First-principles data

According to HSE06, AgScF4 (P4/mmm) has a calculated Eg of 4.68 eV.
According to PBEsol, ZnKNaS2 (P3m1) has a volume of 23.6 Å³ per atom.
According to PBEsol, ZrCo2P2 (P-3m1) (remark: without LO-TO splitting) has a highest Γ-point phonon frequency of 417 cm⁻¹.
According to r2SCAN+SOC, AlCuAu (Ama2) has an electronic density of states near the Fermi level (within about 0.2 eV) of 0.264 states/eV per atom.
According to LDA, TlVF6 (R-3m) has a volume of 13.6 Å³ per atom.
According to HSE06, Al7Sr2Mg (P-4m2) (in the MgLa2Al7 lattice) (remark: doubtful) has an electronic density of states near the Fermi level (within about 0.2 eV) of 0.210 states/eV per atom.
At the HSE06+D3 level, bismuth selenobromide (BiSeBr) (P63mc) shows a calculated direct band gap of 2.037 eV. As measured, BiSeBr (Pnma) has a smallest direct gap of 1.54 eV (film, room-temperature photoluminescence peak).
According to HSE06, SrLa2S2F4 (I4/mmm) (+1% biaxial strain in the (001) plane) has a volume of 18.3 Å³ per atom.